First-principles data

titanium monoarsenide (TiAs) (P6₃/mmc) by DFT-PBE -> lattice constant a 3.653 Å, lattice constant c 12.10 Å, density 5.831 g/cm³, mean distance to the nearest neighbour 2.569 Å, shortest distance between two atoms 2.542 Å; vs experimental value: a = 3.64, c = 12.06 Å (powder)
ordered SnS₁.₅Se₀.₅ (Pm), sheet, 2-layer slab by HSE06@PBE -> theoretical smallest direct gap 1.770 eV
ordered Hg₀.₈Zn₀.₂Se(112̄0) surface (R3m), slab thickness = 8.5 Å by RPBE -> ionization energy 5.18 eV
chalcopyrite CuInSe2 (I-42d), (110) surface, 8.3 Å film by DFT-PBEsol (remark: doubtful: it includes the strain energy of another functional's geometry) -> surface energy 0.40 J/m2
6H-SiC (P63mc), neutral Si interstitial, 48-atom cell, C-rich by revPBE+D3(BJ) (remark: doubtful: it includes the strain energy of another functional's geometry) -> formation energy 9.19 eV
NiPb₃P₄(100) surface (I4̄2m), slab thickness = 8.9 Å by DFT-PBE (remark: doubtful) -> work function 4.21 eV
ordered Sr₀.₅Ca₀.₅H₂(100) surface (Pmn2₁), slab thickness = 9.3 Å by PBE0@PBE -> electron affinity 0.56 eV
MoSSe (Pnma), sheet, layer count 1 by r²SCAN+D3(BJ)-ATM -> electron affinity 4.13 eV
WMo₂S₃Se₃ (Cm) by rev-vdW-DF2 -> hole mass (harmonic mean over directions) 0.750 m_e
KLiTaNbO₆ (R3), substitutional strontium impurity at the potassium site, 1 out of 4 by DFT-PBEsol -> lattice constant a 5.551 Å, lattice constant c 13.86 Å, mean distance from the doped site to its 12 nearest neighbours 2.749 Å, change in volume per atom -0.780 %
InGaPAs (R3m) by HSE06@PBE -> theoretical band gap 0.74 eV
ordered Sc₀.₅In₀.₅N (Pmm2) by HSEsol -> theoretical band gap 2.45 eV
ordered Zr₀.₅Ti₀.₅Ge(112̄0) surface (P6̄m2), slab thickness = 7.9 Å by DFT-PBE -> mean distance to the nearest neighbour 2.584 Å, distance between the film's outermost nuclei 6.574 Å, shortest distance between two atoms 2.513 Å
ordered AlSe₀.₇₅S₀.₂₅ (P3m1), neutral selenium vacancy (site 1 of 3), supercell of 32 atoms by PBE+D3(BJ) -> mean outward shift of the defect site's first shell of neighbours -0.253 Å, largest shift of a host atom 0.264 Å
Cs3KAg4Ti2Te8 (Amm2) by DFT-HSE06 -> theoretical band gap 1.58 eV
HfTiGeSi₃, (100) film, approximately 9 Å thick, indexed in the ordered unit cell, with Pd on the outermost Ge sites by DFT-PBEsol -> density of states within about 0.2 eV of the Fermi level 0.558 states/eV per atom